First-principles data

| compound | space group | lab value | theory | result |
|---|---|---|---|---|
| tetragonal La$_{2}$AgAu$_{4}$Zn$_{3}$ | No. 115 | - | DFT (r2SCAN) | plasma frequency ω$_{p}$ 4.73 eV; rms electron group velocity at E$_{F}$ 5.59 ×10⁵ m/s; electrical resistivity times electron MFP 13.3 ×10⁻¹⁶ Ω m²; lowest plasma frequency ω$_{p}$ 4.02 eV; max. plasma freq. 5.05 eV; product of bulk resistivity and mean free path (ρ$_{0λ}$) along the optimal axis 11.5 ×10⁻¹⁶ Ω m² |
| rhombohedral InHf$_{4}$Te$_{8}$ | No. 166 | - | r²SCAN+rVV10 | plasma frequency ω$_{p}$ 2.14 eV; rms electron group velocity at E$_{F}$ 4.05 ×10⁵ m/s; electrical resistivity times electron MFP 45.6 ×10⁻¹⁶ Ω m²; lowest plasma frequency ω$_{p}$ 0.63 eV; max. plasma freq. 2.58 eV; product of bulk resistivity and mean free path (ρ$_{0λ}$) along the optimal axis 31.7 ×10⁻¹⁶ Ω m² |
| ZrN | P63/mmc | ZrN (Fm-3m): plasma energy = 8.07 eV (film, 295 K, Drude-Lorentz fit to published optical spectra) | DFT (r2SCAN) | plasma frequency ω$_{p}$ 5.21 eV; rms electron group velocity at E$_{F}$ 7.08 ×10⁵ m/s; electrical resistivity times electron MFP 13.1 ×10⁻¹⁶ Ω m²; lowest plasma frequency ω$_{p}$ 3.48 eV; max. plasma freq. 7.57 eV; product of bulk resistivity and mean free path (ρ$_{0λ}$) along the optimal axis 6.17 ×10⁻¹⁶ Ω m² |
| cubic Mn$_{2}$TaGa | No. 225 | - | DFT (r2SCAN) | plasma frequency ω$_{p}$ 3.97 eV; rms electron group velocity at E$_{F}$ 3.53 ×10⁵ m/s; electrical resistivity times electron MFP 11.9 ×10⁻¹⁶ Ω m²; current spin polarization 14 % |
| monoclinic La$_{3}$Rh$_{4}$Sn$_{2}$ | No. 12 | - | DFT (r2SCAN) | plasma frequency ω$_{p}$ 3.13 eV; rms electron group velocity at E$_{F}$ 4.13 ×10⁵ m/s; electrical resistivity times electron MFP 22.4 ×10⁻¹⁶ Ω m²; lowest plasma frequency ω$_{p}$ 2.11 eV; max. plasma freq. 4.27 eV; product of bulk resistivity and mean free path (ρ$_{0λ}$) along the optimal axis 13.2 ×10⁻¹⁶ Ω m² |
| monoclinic BaPtAs$_{2}$ | No. 8 | - | r²SCAN+rVV10 | plasma frequency ω$_{p}$ 0.98 eV; rms electron group velocity at E$_{F}$ 3.10 ×10⁵ m/s; electrical resistivity times electron MFP 169 ×10⁻¹⁶ Ω m²; lowest plasma frequency ω$_{p}$ 0.63 eV; max. plasma freq. 1.18 eV; product of bulk resistivity and mean free path (ρ$_{0λ}$) along the optimal axis 119 ×10⁻¹⁶ Ω m² |
| orthorhombic K$_{3}$Au$_{5}$Pb | No. 74 | - | DFT (r2SCAN) | plasma frequency ω$_{p}$ 2.63 eV; rms electron group velocity at E$_{F}$ 5.94 ×10⁵ m/s; electrical resistivity times electron MFP 45.0 ×10⁻¹⁶ Ω m²; lowest plasma frequency ω$_{p}$ 1.81 eV; max. plasma freq. 3.54 eV; product of bulk resistivity and mean free path (ρ$_{0λ}$) along the optimal axis 25.6 ×10⁻¹⁶ Ω m² |
| orthorhombic Sc$_{3}$PdGa$_{2}$AlGe$_{2}$ | No. 38 | - | DFT (r2SCAN) | plasma frequency ω$_{p}$ 3.04 eV; rms electron group velocity at E$_{F}$ 4.11 ×10⁵ m/s; electrical resistivity times electron MFP 22.8 ×10⁻¹⁶ Ω m²; lowest plasma frequency ω$_{p}$ 2.61 eV; max. plasma freq. 3.57 eV; product of bulk resistivity and mean free path (ρ$_{0λ}$) along the optimal axis 16.9 ×10⁻¹⁶ Ω m² |
| orthorhombic Tb$_{2}$RuB$_{6}$ | No. 55 | - | DFT (r2SCAN) | plasma frequency ω$_{p}$ 1.61 eV; rms electron group velocity at E$_{F}$ 3.54 ×10⁵ m/s; electrical resistivity times electron MFP 73.1 ×10⁻¹⁶ Ω m²; lowest plasma frequency ω$_{p}$ 1.19 eV; max. plasma freq. 1.80 eV; product of bulk resistivity and mean free path (ρ$_{0λ}$) along the optimal axis 60.3 ×10⁻¹⁶ Ω m² |
| tetragonal Ti$_{2}$Pd$_{3}$Zn | No. 99 | - | DFT (r2SCAN) | plasma frequency ω$_{p}$ 3.19 eV; rms electron group velocity at E$_{F}$ 3.25 ×10⁵ m/s; electrical resistivity times electron MFP 17.8 ×10⁻¹⁶ Ω m²; lowest plasma frequency ω$_{p}$ 2.23 eV; max. plasma freq. 3.58 eV; product of bulk resistivity and mean free path (ρ$_{0λ}$) along the optimal axis 14.7 ×10⁻¹⁶ Ω m² |
| spinel CuRh2S4 | Fd-3m | - | DFT (r2SCAN) | plasma frequency ω$_{p}$ 1.88 eV; rms electron group velocity at E$_{F}$ 1.74 ×10⁵ m/s; electrical resistivity times electron MFP 25.9 ×10⁻¹⁶ Ω m² |
| tetragonal Mg$_{2}$NiCu$_{4}$Zn | No. 123 | - | DFT (r2SCAN) | plasma frequency ω$_{p}$ 6.78 eV; rms electron group velocity at E$_{F}$ 8.14 ×10⁵ m/s; electrical resistivity times electron MFP 8.95 ×10⁻¹⁶ Ω m²; lowest plasma frequency ω$_{p}$ 6.65 eV; max. plasma freq. 6.85 eV; product of bulk resistivity and mean free path (ρ$_{0λ}$) along the optimal axis 8.84 ×10⁻¹⁶ Ω m² |
| orthorhombic Mg$_{2}$Au$_{5}$Ge | No. 65 | - | DFT (r2SCAN) | plasma frequency ω$_{p}$ 6.79 eV; rms electron group velocity at E$_{F}$ 11.0 ×10⁵ m/s; electrical resistivity times electron MFP 12.1 ×10⁻¹⁶ Ω m²; lowest plasma frequency ω$_{p}$ 6.16 eV; max. plasma freq. 7.16 eV; product of bulk resistivity and mean free path (ρ$_{0λ}$) along the optimal axis 10.8 ×10⁻¹⁶ Ω m² |
| orthorhombic Ba$_{4}$PdGa$_{3}$ | No. 25 | - | DFT (r2SCAN) | plasma frequency ω$_{p}$ 2.26 eV; rms electron group velocity at E$_{F}$ 2.61 ×10⁵ m/s; electrical resistivity times electron MFP 27.7 ×10⁻¹⁶ Ω m²; lowest plasma frequency ω$_{p}$ 1.50 eV; max. plasma freq. 2.90 eV; product of bulk resistivity and mean free path (ρ$_{0λ}$) along the optimal axis 18.9 ×10⁻¹⁶ Ω m² |
| tetragonal Ti$_{4}$MoTe$_{4}$ | No. 87 | - | DFT (r2SCAN) | plasma frequency ω$_{p}$ 0.80 eV; rms electron group velocity at E$_{F}$ 1.65 ×10⁵ m/s; electrical resistivity times electron MFP 133 ×10⁻¹⁶ Ω m²; lowest plasma frequency ω$_{p}$ 0.73 eV; max. plasma freq. 0.84 eV; product of bulk resistivity and mean free path (ρ$_{0λ}$) along the optimal axis 127 ×10⁻¹⁶ Ω m² |
| monoclinic Ag$_{2}$Au$_{3}$Ga$_{2}$ | No. 12 | - | DFT (r2SCAN) | plasma frequency ω$_{p}$ 6.46 eV; rms electron group velocity at E$_{F}$ 10.3 ×10⁵ m/s; electrical resistivity times electron MFP 12.9 ×10⁻¹⁶ Ω m²; lowest plasma frequency ω$_{p}$ 5.88 eV; max. plasma freq. 7.39 eV; product of bulk resistivity and mean free path (ρ$_{0λ}$) along the optimal axis 10.7 ×10⁻¹⁶ Ω m² |